Simulation summary

1. hafnium(IV) silicate (F4̄3m, cubic), (110) surface, 11.6 Å thick: vdW-DF-cx electron affinity (EA) 4.4 eV
2. In2GaP3 (I-4m2), (100) surface, 6.1 Å film: PBEsol electron affinity (EA) 4.8 eV
3. α-quartz SiO2 (P3121), (0001) surface, 10.9 Å film: LDA electron affinity (EA) 4.9 eV [observed: SiO2 (phase not stated): electron affinity 0.9 eV]
4. Cd₂AsCl (P3m1, trigonal), (112̄0) surface, 9.0 Å thick: RPBE electron affinity (EA) 4.1 eV
5. MgCdHgTe₃ (Imm2, orthorhombic), (010) surface, 6.9 Å thick: r²SCAN electron affinity (EA) 3.8 eV
6. 3C-carborundum (F4̄3m, cubic), (110) surface, 7.7 Å film with H-terminated surfaces: PBE0@PBE electron affinity (EA) 2.4 eV
7. ordered Zr₀.₅Ti₀.₅O₂, (001) film, t_film ≈ 8 Å, surface ∥ parent {001}_tet: HSE06 electron affinity (EA) 3.3 eV
8. GST-124 (R3m, rhombohedral), sheet, thickness 1 layer: r2SCAN+rVV10 (remark: doubtful) electron affinity (EA) 4.7 eV
9. gallium monoarsenide, (110) surface, 10.0 Å thick: r²SCAN electron affinity (EA) 4.1 eV [observed: electron affinity 4 eV (zinc blende, single crystal, (110) face, cleaved in UHV)]
10. tellurium(VI) oxide (Pnma, orthorhombic), (100) surface, 13.2 Å thick: RPBE+D3 electron affinity (EA) 8.4 eV
11. NaScZn₄N₄ (P2/m, monoclinic), (100) surface, 17.3 Å thick: r2SCAN+D3(BJ) electron affinity (EA) 2.5 eV
12. monoclinic yttrium orthoniobate, (010) surface, 16.4 Å thick: HSE06@PBE electron affinity (EA) 2.9 eV
13. Ga₂Ge₂O₇ (C2/c, monoclinic), (001) surface, 13.9 Å thick: LDA electron affinity (EA) 5.1 eV
14. KF (Fm-3m), (110) surface, 15.0 Å film: LDA electron affinity (EA) 1.0 eV
15. RbScO₂ (R3̄m, rhombohedral), (112̄0) surface, 4.8 Å thick: PBE electron affinity (EA) 1.3 eV
16. HfSSe (P3m1, trigonal), sheet, thickness 1 layer: PBE+rVV10L electron affinity (EA) 5.0 eV
17. Al₂NP (P3m1, trigonal), (112̄0) surface, 10.5 Å thick: r²SCAN electron affinity (EA) 3.8 eV
18. ordered Sn₀.₅Ge₀.₅O₂ (Cmmm, orthorhombic), (010) surface, 6.6 Å thick: HSE06 electron affinity (EA) 6.2 eV
19. caesium iodide, (110) film, ~11 Å thick, outermost Cs replaced by Rb: AM05 electron affinity (EA) 1.2 eV
20. CdInAlO₄ (R3m, rhombohedral), (112̄0) surface, 6.7 Å thick: PBEsol electron affinity (EA) 4.8 eV
21. InBP₂ (R3m, rhombohedral), (112̄0) surface, 7.3 Å thick: r2SCAN+SOC electron affinity (EA) 4.4 eV
22. bismuth tellurium iodide (P3m1, trigonal), sheet, 3L: LDA (remark: doubtful) electron affinity (EA) 5.1 eV
23. In2SeS (R3m), sheet, 1 layer: PBE+D3(BJ) (remark: doubtful) electron affinity (EA) 4.3 eV
24. ordered TiS₁.₅Se₀.₅ (Cm, monoclinic), sheet, thickness 1 layer: PBE+D3(BJ) electron affinity (EA) 5.9 eV
25. zinc monoselenide, (110) surface, 13.9 Å thick: rev-vdW-DF2 electron affinity (EA) 4.2 eV [observed: electron affinity 4.12 eV ((110) face, photoemission ionisation energy minus band gap)]
26. monoclinic yttrium sesquioxide, (100) surface, 11.3 Å thick: r²SCAN electron affinity (EA) 1.3 eV [observed: Y2O3 (Ia-3): electron affinity 1.84 eV]
27. SnPt2Se6 (C2/m), sheet, 1 layer: PBE electron affinity (EA) 4.3 eV
28. sinoite (disilicon dinitride oxide), (010) surface, 5.5 Å thick: PBE electron affinity (EA) 3.1 eV
29. magnesium metagermanate (C2/m, monoclinic), (001) surface, 17.2 Å thick: PBE electron affinity (EA) 4.8 eV
30. LiAgF2 (I-42d), (110) surface, 3.7 Å film: PBE electron affinity (EA) 3.5 eV
31. Ge2STe (Cm), (010) surface, 4.0 Å film: PBE electron affinity (EA) 3.9 eV
32. ordered Cd₀.₅Zn₀.₅Se (P3m1, trigonal), (112̄0) surface, 6.2 Å thick: HSE06@PBE electron affinity (EA) 3.6 eV